Simulation summary

When HfSe3 (P21/m, no. 11) (+1.5% [010] uniaxial strain) is calculated with DFT (LDA) (remark: doubtful: the result may owe much to the strain of another method's geometry), the computed band gap is 0.40 eV. As measured, unstrained HfSe3 (P21/m) has a band gap of 1.02 eV.
We ran SCAN on ZrPd (P4/nmm, no. 129) (cell parameters taken from NbPd) and found that its density of states within about 0.2 eV of the Fermi level is 0.726 states/eV per atom.
When BaBiS3 (Pm-3m) is calculated with DFT (r2SCAN), the volume is 28.4 Å³/atom.
We ran hybrid DFT (HSE06) on Na2UBr6 (Fm-3m) (remark: doubtful) and found that its density of states within about 0.2 eV of the Fermi level is 0.912 states/eV per atom and its spin polarisation near the Fermi level is 100 %.
We ran r²SCAN+D3(BJ) on PtSSe (R-3m) (R-3m order with 38% unlike pairs) and found that its energy of formation is -0.45 eV/atom.
We ran DFT (r2SCAN) on Ti4GaAlN2 (P-6m2, no. 187) and found that its volume is 13.0 Å³/atom.
We ran GW (G₀W₀@PBE) on cubic Na3SbSe4 (I-43m) (at 1.5 GPa) and found that its computed band gap is 1.91 eV.
When CdAsP (C2, no. 5) (under 2 GPa) is calculated with SCAN+rVV10, the volume is 20.2 Å³/atom.
We ran PET-OMat-S (machine-learned potential) on WNi3 (P63/mmc, no. 194) and found that its lowest optical phonon at the zone centre (negative if imaginary) is 93.75 cm⁻¹.
We ran DFT-PBEsol on FeCo4Ga5 (P4/mmm, no. 123) and found that its volume is 11.5 Å³/atom.
We ran DFT (r2SCAN) on AgCu2O4 (Imma) and found that its density of states within about 0.4 eV of the Fermi level is 0.433 states/eV per atom.
We ran r²SCAN+SOC on Ta3Pb (I-42m, no. 121) and found that its volume is 20.0 Å³/atom.
We ran DFT (r2SCAN) on In3Ga4P6As (Cm, no. 8) (ε_biax = -2.25% in the (100) plane) and found that its longest distance from P to its first shell of neighbours is 2.536 Å and its strain normal to the (100) plane is 1.470 %.
We ran DFT-PBEsol on ZrTiSi (I4/mmm, no. 139) and found that its lowest optical phonon at the zone centre (negative if imaginary) is 139.8 cm⁻¹.
We ran PET-OMAD-S (machine-learned potential) on HfTiAsSb (P63mc, no. 186) and found that its volume is 20.3 Å³/atom.
When MgCu2In2S5 (P1, no. 1) (Cm configuration) is calculated with DFT (r2SCAN), the computed band gap is 0.44 eV.
When In3BN2P2 (P3m1, no. 156) is calculated with DFT-PBEsol, the density of states within about 0.2 eV of the Fermi level is 0.103 states/eV per atom.
When LuNiO3 (Pnma, no. 62) (under +6.75% shear between [010] and [100]) is calculated with HSE12, the net moment is 0.20 μB/atom.
We ran HSE06+D3 on C12H14N2O2S4 (P21/c, no. 14) and found that its computed band gap is 2.23 eV.
When an isolated sheet of Na2BrI is calculated with MS2 (remark: doubtful), the ionization energy is 6.41 eV.
We ran hybrid DFT (HSE06) on Sc3GaSe3S3 (R3, no. 146) and found that its volume is 22.0 Å³/atom.
We ran HSE12 on ZrCu4Mg (F-43m, no. 216) and found that its density of states within about 0.2 eV of the Fermi level is 0.304 states/eV per atom, its shear modulus (Hill average) is 53.55 GPa, its Young's modulus (Hill average) is 138.4 GPa, its elastic constant C11 is 167.8 GPa, its elastic constant C12 is 82.56 GPa and its elastic constant C44 is 62.37 GPa.
We ran r²SCAN+D3(BJ) on WMo2S2Se4 (Cm) and found that its volume is 19.7 Å³/atom.
When Mn2Cu3Ge (P63/mmc, no. 194) is calculated with DFT (r2SCAN) (remark: not the ground state), the energy of formation is -0.09 eV/atom.